Calculated properties

Compound	Symmetry	System	Theory	Remark	Result	measured
Ge2Sc2S2Te3	Cm	at 1.5 GPa	DFT (r2SCAN)	-	lattice parameter a 12.66 Å; unit cell dimension b 5.667 Å; c 8.929 Å; mass density 4.943 g/cm3; average distance from each atom to its closest neighbor 2.627 Å; shortest Sc–X distance (X in the first shell) 2.531 Å	-
LiCuO₂	C2/m, no. 12	under 5 GPa	DFT-PBEsol	-	lowest zone-centre optic mode frequency (negative when imaginary) 189.1 1/cm	-
PbSi₃C₂Ge₂	P3m1, no. 156	-	GFN1-xTB (tight binding)	-	cell volume per atom 18.1 Å^3/atom	-
CsCl-type CoSi	-	-	DFT (r2SCAN)	doubtful: it includes the strain energy of another functional's geometry	total energy with respect to the P213 structure 152.9 meV/atom	-
CuGaS2	P3m1	-	DFT (LDA)	-	D(E) averaged from about 0.2 eV below to about 0.2 eV above EF 0.154 states/eV per atom; average vF 2.316 10⁵ m/s	-
PdSn4	Ccce	on the lattice of AuSn4	DFT (LDA)	-	D(E) averaged from about 0.2 eV below to about 0.2 eV above EF 0.409 states/eV per atom	-
ordered SnS₀.₂Se₀.₈	R3̄m, no. 166	-1% isotropic strain within the (0001) plane	DFT (LDA)	-	cell volume per atom 24.9 Å^3/atom	-
WNb₃S₈	P6̄m2, no. 187	+2% (0001) biaxial strain, out-of-plane dimension fixed	PBE+D3(BJ)	-	average distance from each atom to its closest neighbor 2.465 Å; shortest S–X distance (X in the first shell) 2.446 Å; d_max from S to its first coordination shell 2.476 Å	-
ordered Ge₀.₅Si₀.₅O₂	P2₁/c, no. 14	-	PW91	doubtful: the differences between the cells may be largely numerical noise or rounding	harmonic mean of the directional hole effective masses 1.308 m_e	-
In5Ga3Te3Se5	Cm	-	SevenNet-l3i5+D3(BJ) (machine-learned potential)	-	compression modulus 25 GPa	-
Co2SiO4	Fd-3m	at 12 GPa	DFT-PBE	-	calculated bandgap 0.00 eV	-
RuCuAl₂	P4/mmm, no. 123	-3% isotropic strain within the (100) plane	DFT (r2SCAN)	without LO-TO splitting	maximum zone-center phonon frequency (no LO-TO splitting) 455 1/cm	-
La₂RuAlO₆	I4/m, no. 87	-	DFT-PBE	doubtful: it includes the strain energy of another functional's geometry	enthalpy of formation -2.64 eV/atom	-
ordered Mg₀.₂₅Cd₀.₂₅Zn₀.₅O	Pm, no. 6	+1.6% isotropic strain within the (001) plane	DFT-PBE	-	effective mass of electrons 0.16 m_e	-
ZrTa₃Nb₄N₈	P3m1, no. 156	-	PET-OMAD-S (machine-learned potential)	-	lowest zone-centre optic mode frequency (negative when imaginary) 56.36 1/cm	-
beta-GaSe	-	-	DFT (LDA)	-	cell volume per atom 23.6 Å^3/atom	volume 24.24 Å³/atom (diffraction)
Mg2CdZnSe4	Pm	+2% uniaxial strain along [100]	r2SCAN+D3(BJ)	-	E(ε) − E(0) 2.254 meV/atom; uniaxial stress σ (positive in tension) 1.438 GPa	-
In3GaSe3S	P3m1	-4.5% biaxial strain in the (0001) plane	PBE+D3(BJ)	-	lowest zone-centre optic mode frequency (negative when imaginary) 17.92 1/cm	-
ordered PdNiGe₀.₅Si₁.₅	Pm, no. 6	+3% (001) biaxial strain, out-of-plane dimension fixed	rSCAN	-	calculated bandgap 0.00 eV	-
Li₂SrTa₂Te₇	I4/mmm, no. 139	-	MACE-MPA-0 (machine-learned potential)	without LO-TO splitting	maximum zone-center phonon frequency (no LO-TO splitting) 280 1/cm	-
HfSiO₄	I4̄m2, no. 119	+1.5% (001) biaxial strain, out-of-plane dimension fixed	GLLB-SC	-	calculated direct gap Eg,dir 7.001 eV	-
Bi2ScAlO6	P4/mmm	-	WC	-	calculated direct gap Eg,dir 0.946 eV	-
rhombohedral GeTe	-	-2.4% (0001) biaxial strain, out-of-plane dimension fixed	hybrid DFT (HSE06)	doubtful: the step to a band edge, which was taken from another method's bands, may not hold here	calculated direct gap Eg,dir 0.483 eV	-
ScGe₂SbTe₅	P3m1, no. 156	-0.75% isotropic strain within the (0001) plane	HSE03	-	calculated direct gap Eg,dir 0.591 eV	-